Computed values

Formula & Symmetry & System & Method & Remark & Result & measured \\
\hline
Pb4PdPtBa2 & #38 & keeping the Ba2PtPdSn4 lattice & r2SCAN meta-GGA & - & average distance from each atom to its closest neighbor 2.970 Å; mean Pb-site bond distance (CN = 8) 3.157 Å & - \\
Pd7Fe & #225 & (110) biaxial strain, ε = +0.75% & MEAM (force field) & - & cell volume per atom 15 Å3/atom & - \\
ZrNbV2N4 & P4/mmm & - & PET-OMat-S (machine-learned potential) & - & incompressibility 256 GPa & - \\
Cd3MgS2Se2 & Cmmm & +1% uniaxial strain along [010], other dimensions held & SOGGA11 & - & theoretical VBM–CBM gap 0.3 eV & - \\
KCsSF6 & #149 & keeping the CsKSeF6 lattice & HSE06+BSE & - & exciton binding energy (lowest direct state) 2.301 eV; energy of the lowest optically active exciton 2.996 eV; strong-absorption onset (α = 10 μm⁻¹) 2.907 eV; optical reflectivity at a wavelength of 589 nm 5.743 %; n(589 nm) 1.630 & - \\
TaNi3Si5 & Imm2 & - & r2SCAN meta-GGA & - & density of states N(E) averaged over approximately E_F ± 0.2 eV 0.413 states/eV per atom & - \\
Zn3PbTe4 & #160 & - & DFT (PBEsol) & - & average electron effective mass 0.46 m_e & - \\
In2Ag3 & #164 & - & DFT (PBEsol) & - & cell parameter a 4.593 Å; lattice constant c 5.606 Å; density ρ 8.971 g/cm^3; average distance from each atom to its closest neighbor 2.790 Å & - \\
Sn3GaMg4Ba2 & #115 & uniaxially strained by +0.5% along [001] & optB88-vdW & - & density of states N(E) averaged over approximately E_F ± 0.2 eV 0.374 states/eV per atom & - \\
InB6Sb7 & #146 & - & HSE06 hybrid DFT & - & theoretical lowest direct band-gap energy E_dir 2.196 eV; directionally averaged hole effective mass (harmonic mean) 0.199 m_e & - \\
Al4CoPt2 & #123 & - & DFT (PBEsol) & - & incompressibility 163 GPa & - \\
HfTa3Nb4 & Cmmm & - & MACE-MPA-0 (machine-learned potential) & - & incompressibility 150 GPa & - \\
C6H6In2F2O4 & #2 & P = 2 GPa & r2SCAN+D3(BJ) & - & cell volume per atom 10 Å3/atom & - \\
PdCo & #166 & P = 9 GPa & DFT (PBEsol) & - & net spin moment 1.0 Bohr magnetons per atom & PdCo (phase not stated) at ambient pressure: saturation moment per atom = 1.16 μB \\
CaK2Se2 & P-3m1 & - & r2SCAN meta-GGA & - & density ρ 2.905 g/cm^3; average distance from each atom to its closest neighbor 3.096 Å; cell parameter a 4.745 Å; lattice constant c 8.096 Å; mean K-site bond distance (CN = 7) 3.338 Å & - \\
GaHgCsF6 & #149 & - & HSE06 hybrid DFT & - & cell parameter a 5.782 Å; lattice constant c 6.277 Å; density ρ 4.726 g/cm^3; average distance from each atom to its closest neighbor 2.080 Å & - \\
CoHfSi & #62 & (001) biaxial strain, ε = -2.4% & DFT (PBEsol) & - & cell volume per atom 14 Å3/atom & - \\
half-Heusler PtTiGe & - & under +3.6% shear between [001] and [110] & DD-r2SCANH & - & theoretical lowest direct band-gap energy E_dir 2.228 eV & - \\
TaTi5 & #189 & uniaxially strained by +2.4% along [0001] & PBEsol+SOC & - & cell volume per atom 17 Å3/atom & - \\
BaSrNiSbO6 & F-43m & +2% biaxial strain in the (001) plane, other dimensions held & DFT (PBEsol) & - & strain-induced change in total energy 9.977 meV/atom; average in-plane stress (σ_xx + σ_yy)/2 (tensile > 0) 6.483 GPa & - \\
BeHg2PbTe4 & #160 & - & r2SCAN meta-GGA & - & directionally averaged hole effective mass (harmonic mean) 0.240 m_e & - \\
1T-SnSe2 & P-3m1 & - & r2SCAN+D3(BJ) & - & theoretical VBM–CBM gap 0.9 eV & band gap = 1.31 eV (indirect absorption edge at 5-300 K) \\
MgCu3 & #221 & - & DFT-LDA & without LO-TO splitting & highest optical phonon frequency at Γ 343 cm-1 & - \\
ZnCu2GeSe4 & #31 & (100) biaxial strain, ε = +1.6% & r2SCAN meta-GGA & - & strain-induced change in total energy 4.081 meV/atom; average in-plane stress (σ_xx + σ_yy)/2 (tensile > 0) 1.956 GPa & - \\
CaC2-III & C2/m & - & r2SCAN meta-GGA & - & cell volume per atom 16 Å3/atom & CaC2 (P-1): volume = 16.32 Å³/atom (diffraction) \\
C18F12 & C2/c & - & rVV10 & - & theoretical VBM–CBM gap 2.4 eV & - \\
SnAg2CaSe4 & #121 & - & HSE06 hybrid DFT & - & theoretical lowest direct band-gap energy E_dir 1.569 eV & - \\
PdFe3Mn & #107 & - & r2SCAN meta-GGA & - & ΔE_f -0.1 eV/atom & - \\
Al4CuNi2 & #160 & - & r2SCAN meta-GGA & - & theoretical VBM–CBM gap 0.0 eV & - \\
RhCa2 & #140 & - & r2SCAN meta-GGA & - & ΔE_f -0.3 eV/atom & - \\
SnZnTe2 & P3m1 & - & BEEF-vdW & - & average electron effective mass 0.12 m_e & - \\
LaScAg2Cd2As4 & P3m1 & - & DFT (PBEsol) & - & ΔE_f -0.6 eV/atom & - \\